PBEsol predicts that perovskite CaTiO3 with 1 V_Ti + 2 V_O per 8 f.u. (lowest-energy config. found, stress = 0, SG P1, pseudocubic a ≤ b ≤ c) (remark: not checked against measurements) has a unit cell parameter a of 3.784 Å, a b of 3.797 Å, a c-axis lattice constant of 3.839 Å, a unit-cell volume per formula unit (V/Z) of 55.16 Å3, an average cation–anion–cation bond angle between linked octahedra of 153.9 ° and a largest cell-angle deviation Δθ_max from 90° of 0.2 °.
r2SCAN+rVV10 predicts that layered hexagonal (held flat) AlN with Zn on 8.33% of the cation sites and Si on 8.33% of the cation sites (clamped to the wurtzite phase's (0001) plane at +2% biaxial strain, one quasi-random Al40Zn4Si4N48 cell) (remark: not checked against measurements) has an a lattice parameter of 3.163 Å and a c-axis lattice parameter of 4.348 Å.
r2SCAN gives polar orthorhombic (Pca21) Hf0.5Zr0.5O2 with La on 12.5% of the cation sites, Ge on 6.25% of the cation sites and compensating vacancies on 3.12% of the O sites (stress-free, one quasi-random Hf13Zr13La4Ge2O62 cell) (remark: not checked against measurements) an a lattice parameter of 5.296 Å, a lattice parameter b of 5.143 Å and a c-axis lattice parameter of 5.167 Å.
r2SCAN predicts that wurtzite Al0.75Sc0.25N with Be on 2.08% of the cation sites and O on 2.08% of the anion sites (stress-free, one quasi-random Al35Sc12BeN47O cell) (remark: not checked against measurements) has an a lattice parameter of 3.223 Å and a c-axis lattice parameter of 4.996 Å.
PBEsol gives rutile TiO2 with 3 Ga for Ti and 1 interstitial Ga in 12 formula units (lowest arrangement found, stress-free, space group P1, the ideal rutile cell's axes a ≤ b) (remark: not checked against measurements; the rutile cell can't hold a distortion that may lower it) a unit cell parameter a of 4.609 Å, a b of 4.721 Å, a c-axis lattice constant of 2.937 Å, a unit-cell volume per formula unit (V/Z) of 31.95 Å3 and a largest cell-angle deviation Δθ_max from 90° of 0.1 °.
r2SCAN gives Zr5Sn3S (space group P63/mcm, no. 193) a unit-cell parameter a of 8.557 Å and a c-axis lattice parameter of 5.992 Å.
PBEsol predicts that β-MgPd3 (space group Pm-3m) has a unit-cell parameter a of 3.906 Å.
r2SCAN gives Zr6CoAs2 (space group P-62m) a unit-cell parameter a of 7.508 Å and a c-axis lattice parameter of 3.571 Å.
r2SCAN predicts that Ta- and N-doped o-HfO2 (Pca2₁), Ta on 12.5% of cation sites and N on 6.25% of anion sites (zero pressure, one Hf28Ta4O60N4 SQS) (remark: not checked against measurements) has an a lattice parameter of 5.237 Å, a lattice parameter b of 5.011 Å and a c-axis lattice parameter of 5.053 Å.
r2SCAN predicts that zb-Al0.83Sc0.17N:Ga with Ga on 33.3% of cation sites (zero pressure, one Al24Ga16Sc8N48 SQS) has an a lattice parameter of 4.496 Å.
RPBE predicts that CsCl-type YIn has a unit-cell parameter a of 3.809 Å. In experiments on YIn (Pm-3m), a = 3.81 Å (diffraction).
r2SCAN predicts that a random zinc-blende Cd0.75Zn0.25Te alloy has an a0 of 6.444 Å, a mean Cd-Te bond length of 2.833 Å and a mean Te-Zn bond length of 2.672 Å.
LDA predicts that Ca-doped polar orthorhombic Hf0.5Zr0.5O2 (Pca2₁) with Ca on 3.12% of cation sites and charge-compensating vacancies on 1.56% of O sites (zero pressure, one Zr16Hf15CaO63 SQS) (remark: not checked against measurements) has an a lattice parameter of 5.199 Å, a lattice parameter b of 5.001 Å and a c-axis lattice parameter of 5.035 Å.
r2SCAN predicts that oxygen-deficient wurtzite ZnO (6.25% of O sites vacant, no charge compensation) (Zn48O45 supercell, zero stress) (remark: not checked against measurements) has an a lattice parameter of 3.205 Å and a c-axis lattice parameter of 5.153 Å.
RPBE gives CaPd5 (space group P6/mmm, no. 191) a unit-cell parameter a of 5.402 Å and a c-axis lattice parameter of 4.5106 Å. As measured, it has a = 5.147, c = 4.224 Å (diffraction).
r2SCAN predicts that LaSn2 (space group Cmmm, no. 65) (axes a < c < b) has a unit-cell parameter a of 4.516 Å, a b of 16.950 Å and a c-axis lattice parameter of 4.661 Å.